Computed values

r²SCAN run on HgZnSeTe in R3m (remark: without LO-TO splitting) finished: ω_max(Γ) = 175 1/cm
MACE-MPA-0 (machine-learned potential) run on Li2TaNbO6 in R3, +0.75% biaxial strain in the (0001) plane finished: cell volume per atom = 11 A^3/atom
PBEsol+D3 run on cubic Ag2O in Pn-3m finished: cell volume per atom = 17 A^3/atom; vs experiment: volume = 17.98 Å³/atom (diffraction)
GGA-PBEsol run on BiSc2Ga3N6 in P3m1 finished: cell volume per atom = 11 A^3/atom
GGA-PBEsol run on ScCu3Se3 in R-3, (0001) plane strained biaxially by +1.5% finished: cell volume per atom = 18 A^3/atom
GGA-PBEsol run on tetragonal SiS2 in I-42d finished: CBM effective mass = 0.49 m_0
optB88-vdW run on TiNbN2 in P-6m2, +1% uniaxial strain along [0001] finished: cell volume per atom = 10 A^3/atom
GGA-PBEsol run on Ce2YScO6 in P3m1 finished: net spin moment = 0.2 μ_B/atom
GGA-PBEsol run on ZrSi in P63/mmc, -1.6% biaxial strain in the (0001) plane finished: cell volume per atom = 20 A^3/atom; vs experiment: unstrained ZrSi (Cmcm): volume = 17.49 Å³/atom (diffraction)
LDA run on CdSn5Se6 in Cmm2 finished: cell volume per atom = 26 A^3/atom
LDA run on PbCdTe2 in R-3m, +1.2% uniaxial strain parallel to [0001] finished: average DOS within approximately ±0.2 eV of the Fermi level = 0.155 states/eV per atom, average electron speed at the Fermi level = 5.211 10⁵ m/s, strain energy per atom = 0.573 meV atom⁻¹, longitudinal stress in uniaxial tension (+) or compression (−) = 0.528 GPa
PET-OMat-S (machine-learned potential) run on TiMoN2 in P-6, +1% uniaxial strain parallel to [11-20] finished: strain energy per atom = 0.989 meV atom⁻¹, longitudinal stress in uniaxial tension (+) or compression (−) = 3.098 GPa
rev-vdW-DF2 run on Mn2P2S3Se3 in R3, (0001) plane strained biaxially by +1% finished: net spin moment = 0.0 μ_B/atom
PBE+U run on MnVOF5 in P31 finished: net spin moment = 0.6 μ_B/atom
GGA-PBE run on high quartz (SiO2), (10-10) plane strained biaxially by -0.75% finished: strain energy per atom = 1.029 meV atom⁻¹, average of the two in-plane principal stresses (tension taken as positive) = -1.540 GPa
GGA-PBEsol run on Na3AlCSe in Ima2, (001) plane strained biaxially by +2% finished: orientationally averaged effective hole mass (harmonic average) = 1.747 m_0, strain energy per atom = 2.431 meV atom⁻¹, average of the two in-plane principal stresses (tension taken as positive) = 1.038 GPa